crystal, symmetry, experiment, theory, E_f [eV/atom]
Al1 Co2 Fe1, No. 225, "Al1 Co2 Fe1 (alloy, Pm-3m): formation enthalpy -90 kJ/mol (298 K, high-temperature direct synthesis calorimetry)", r2SCAN, -0.39